First-principles data

| Crystal | Symmetry | Case | Functional | Remark | Result | measured |
|---|---|---|---|---|---|---|
| CuMo2Rh | P4mm | - | GGA-PBEsol | - | volume per atom 14.0 Å³/atom | - |
| AlNSc3 | Pm-3m | - | GGA-PBEsol | - | DOS within ~0.2 eV of EF 0.456 states/eV per atom; isotropically averaged Drude plasma energy 3.074 eV; product of resistivity and electron mean free path, averaged over directions 19.04 10⁻¹⁶ Ω m² | - |
| Al2CNNb4 | P-3m1 | - | GGA-PBEsol | - | minimum optical phonon frequency ω_min at the Γ point (imaginary modes negative) 84.02 1/cm; basal-plane resistivity due to electron-phonon scattering at room temperature 21.32 micro-ohm cm; phonon contribution to the c-axis resistivity at room temperature 128.9 micro-ohm cm; e-ph coupling constant 0.589; electron mean free path (EMFP) at room temperature 6.295 nm | - |
| AlB2-type B2Mg | P6/mmm | - | GGA-PBEsol | - | ρλ figure of merit for basal-plane transport 8.390 10⁻¹⁶ Ω m²; ρλ along the c-axis 10.49 10⁻¹⁶ Ω m² | - |
| BaZn2P2 | I4/mmm | - | PET-OMAD-S (machine-learned potential) | - | VRH shear modulus G 33.96 GPa; Young's modulus (Voigt–Reuss–Hill average) 85.40 GPa; C11 127.7 GPa; C12 25.40 GPa; C13 33.29 GPa; C33 92.45 GPa | - |
| BN | P-6m2 | -3% biaxial strain in the (0001) plane | rev-vdW-DF2 | - | C11 1069 GPa; C12 324.3 GPa; C13 17.25 GPa; C33 38.45 GPa; C44 -12.77 GPa | - |
| delafossite AgInO2 | R-3m | biaxial ε∥ = +3.6%, (0001) plane | GLLB-SC | doubtful | mh* (harmonic average over directions) 1.913 m_0 | - |
| HgSe4Zn3 | P-43m | - | Stillinger-Weber (force field) | - | volume per atom 24.0 Å³/atom | - |
| Ca3Ga3Ge2H3Sn | R3 | - | PET-OMAD-S (machine-learned potential) | - | bulk modulus B0 51 GPa | - |
| MgPd | P4/mmm | - | GGA-PBEsol | - | bulk modulus B0 107 GPa | - |
| H2CdO2 | P-3m1 | -2.4% biaxial strain in the (0001) plane | r2SCAN0 | - | calculated energy band gap 4.47 eV | H2CdO2 (P-3m1): band gap = 4.45 eV (nanostructure, 40 nm, optical absorption) |
| cubic SrF2 | Fm-3m | -3.6% biaxial strain in the (001) plane, other dimensions held | PBE+D3(BJ) | - | energy relative to the unstrained structure 23.32 meV per atom; average in-plane stress (σxx + σyy)/2 (tensile > 0) -6.824 GPa | - |
| SrMg2Sb2 | P-3m1 | - | WC | - | calculated energy band gap 0.89 eV | - |
| GeSi | Imm2 | - | GGA-PBEsol | - | bulk modulus B0 74 GPa | - |
| CoRuSi2 | P4/mmm | - | PET-OMat-S (machine-learned potential) | - | formation energy -0.50 eV/atom | - |
| C3MoW2 | P-6m2 | - | SevenNet-0 (machine-learned potential) | - | VRH shear modulus G 137.5 GPa; Young's modulus (Voigt–Reuss–Hill average) 368.2 GPa; C11 512.6 GPa; C12 294.9 GPa; C13 272.5 GPa; C33 775.6 GPa | - |
| NbSi2 | P6422 | lattice fixed to that of CrSi2 | PW91 | - | DOS within ~0.2 eV of EF 0.369 states/eV per atom | - |
| InAlPAs | P3m1 | +0.75% biaxial strain in the (0001) plane | HSE06@PBE | - | calculated minimum vertical band gap 1.923 eV | - |
| BGaP2 | P3m1 | biaxial ε∥ = +3%, (0001) plane | GGA-PBEsol | - | VRH shear modulus G 73.72 GPa; Young's modulus (Voigt–Reuss–Hill average) 174.3 GPa; C11 178.5 GPa; C12 36.45 GPa; C13 31.21 GPa | - |
| Al2CuNi | P-6m2 | - | LDA | doubtful | mean Fermi speed 5.860 10⁵ m/s | - |
| MgCd5 | P-62m | - | RPBE | doubtful: it relaxed to a cell whose proportions differ from the given one's by over 8% | volume per atom 22.3 Å³/atom | - |
| C3Si2Ti | I-4m2 | biaxial ε∥ = +3%, (001) plane | PBEsol on HSE06 bands with spin–orbit coupling | doubtful | electron mobility μe normal to the strain plane at room temperature 49.47 cm²/Vs; hole mobility at room temperature averaged over x, y and z 212.7 cm²/Vs; hole mobility μh normal to the plane of strain at room temperature 261.8 cm²/Vs | - |
| GeMgO2 | R-3m | - | GGA-PBEsol | - | CBM effective mass 0.51 m_0 | - |
| B2 CuPd | Pm-3m | +2% uniaxial deformation along [110], cell otherwise fixed | MEAM (force field) | without LO-TO splitting | highest phonon wavenumber at q = 0 (without LO–TO splitting) 177 1/cm | - |